{"compound": "Fe11InO16", "space_group": "Cmcm", "method": "r²SCAN+U", "magnetisation μ0M [T]": 0.79}
{"compound": "Hf2Pd4In3", "space_group": "P-3m1", "method": "r2SCAN meta-GGA", "DOS at EF [per eV per atom]": 0.49}
{"compound": "TlAl3(BO3)4", "space_group": "R32", "method": "r2SCAN meta-GGA", "volume [A^3/atom]": 9.0}
{"compound": "La4SbTeS2", "space_group": "Imma", "method": "r²SCAN+rVV10", "S 3p partial density of states at the Fermi level per eV per S atom": 0.043}
{"compound": "CoNi", "space_group": "R-3m", "method": "r2SCAN meta-GGA", "mean Bader effective charge QB of Co [e]": 0.05, "mean Bader effective charge QB of Ni [e]": -0.05}
{"compound": "CrTaO4", "space_group": "I41md", "method": "GW (G0W0 from r²SCAN)", "computed min. direct gap [eV]": 3.44, "computed band-gap energy (incl. SOC) [eV]": 3.40, "Z_VBM": 0.71, "quasiparticle weight at the conduction band minimum": 0.75, "observed": "CrTaO4 (alloy, P42/mnm): band gap = 2.82 eV (UV-vis diffuse reflectance)"}
{"compound": "ZrTi2Pd8", "space_group": "C2/m", "method": "r2SCAN meta-GGA", "occupation n_4d per Zr atom": 2.8, "band center ε_4d − EF of occupied Zr states [eV]": -2.85, "occupation n_3d per Ti atom": 2.7, "band center ε_3d − EF of occupied Ti states [eV]": -2.47, "occupation n_4d per Pd atom": 9.3, "band center ε_4d − EF of occupied Pd states [eV]": -3.29}
{"compound": "Sr3Ag3Al8", "space_group": "Immm", "method": "r2SCAN meta-GGA", "occupation n_4d per Ag atom": 9.8, "band center ε_4d − EF of occupied Ag states [eV]": -5.42, "occupation n_3p per Al atom": 2.5, "band center ε_3p − EF of occupied Al states [eV]": -2.61}
{"compound": "BaLaPd2Zn2", "space_group": "P-3m1", "method": "r2SCAN meta-GGA", "L* (CIELAB colour)": 79, "CIE 1976 a* coordinate": 3, "CIE b*": 15, "chroma (C*ab)": 15}
{"compound": "Rh2IrIn3", "space_group": "Cmmm", "method": "HSE06 hybrid DFT", "computed Eg [eV]": 0.00}
{"compound": "HfRh3Al2", "space_group": "P4/mmm", "method": "r2SCAN meta-GGA", "mean Bader effective charge QB of Hf [e]": 1.57, "mean Bader effective charge QB of Rh [e]": -1.87, "mean Bader effective charge QB of Al [e]": 2.02}
{"compound": "Sr2PaSe4", "space_group": "Pbam", "method": "r²SCAN+rVV10", "⟨V_Bader⟩(Sr) [Å³]": 19.9, "⟨V_Bader⟩(Pa) [Å³]": 21.6, "⟨V_Bader⟩(Se) [Å³]": 37.6}
{"compound": "Zr3Co2Pd", "space_group": "P4/mmm", "method": "r2SCAN meta-GGA", "Pd quadrupolar coupling constant CQ (absolute value) [MHz]": 52.7, "highest pure quadrupole resonance frequency of palladium [MHz]": 15.8}
{"compound": "VS2Br2", "space_group": "C2/m", "method": "r²SCAN+rVV10 shifted to the HSE06 gap", "long-wavelength limit of the optical refractive index n∞": 2.45, "ε_inf": 6.02, "RI at 589 nm": 2.64, "long-wavelength birefringence": 0.210, "birefringence at 589 nm": 0.291, "photon energy hν at the 1 per micron onset of direct absorption [eV]": 2.66}
{"compound": "YPd2GeSi", "space_group": "I4mm", "method": "r2SCAN meta-GGA", "absorption cross section per unit volume of a small sphere in water from 400 to 700 nm [μm²/μm³]": 25, "absorption cross section per unit volume of a small sphere in water from 700 to 1350 nm [μm²/μm³]": 6.2}
{"compound": "Cs2KYbBr6", "space_group": "Fm-3m", "method": "r²SCAN+rVV10", "occupation n_5p per Cs atom": 6.0, "band center ε_5p − E_VBM of occupied Cs states [eV]": -6.73, "occupation n_3p per K atom": 6.0, "band center ε_3p − E_VBM of occupied K states [eV]": -11.49, "occupation n_5d per Yb atom": 2.0, "occupation n_4f per Yb atom": 13.2}
{"compound": "FrPbBiCl6", "space_group": "P312", "method": "HSE06 hybrid DFT", "computed min. direct gap [eV]": 4.49, "computed band-gap energy (incl. SOC) [eV]": 3.58, "computed Eg^dir (with SOC) [eV]": 3.60}
{"compound": "InTiSnI6", "space_group": "C2", "method": "r²SCAN+U+rVV10", "dNN(Ti–I) [angstrom]": 2.83, "dNN(Sn–I) [angstrom]": 3.12, "dNN(In–I) [angstrom]": 3.36}
{"compound": "Ti2Rh5Sn", "space_group": "Pbam", "method": "r2SCAN meta-GGA", "L* (CIELAB colour)": 82, "CIE 1976 a* coordinate": 0.00, "CIE b*": -3, "chroma (C*ab)": 3}
{"compound": "CuAuSb4", "space_group": "P2_1/c", "method": "r2SCAN meta-GGA", "reflectance (λ = 450 nm) [%]": 68, "reflectance (λ = 550 nm) [%]": 67, "reflectance (λ = 633 nm) [%]": 68, "reflectance (λ = 650 nm) [%]": 68}
{"compound": "Ca3Ni2Si4O14", "space_group": "C2/c", "method": "r²SCAN+U", "computed min. direct gap [eV]": 1.25}
{"compound": "Hf3Fe2Ru", "space_group": "P4/mmm", "method": "r2SCAN meta-GGA", "formation energy from the elements [eV per atom]": -0.37}
{"compound": "La4Ir2Sn", "space_group": "Cmcm", "method": "r2SCAN meta-GGA", "absorption cross section per unit volume of a small sphere in water from 400 to 700 nm [μm²/μm³]": 14, "absorption cross section per unit volume of a small sphere in water from 700 to 1350 nm [μm²/μm³]": 4.9}
{"compound": "AgScTe2", "space_group": "P-3m1", "method": "r²SCAN+rVV10 shifted to the HSE06 gap", "long-wavelength limit of the optical refractive index n∞": 3.48, "ε_inf": 12.1, "RI at 589 nm": 4.61, "long-wavelength birefringence": 0.049, "birefringence at 589 nm": 1.206, "photon energy hν at the 1 per micron onset of direct absorption [eV]": 1.67}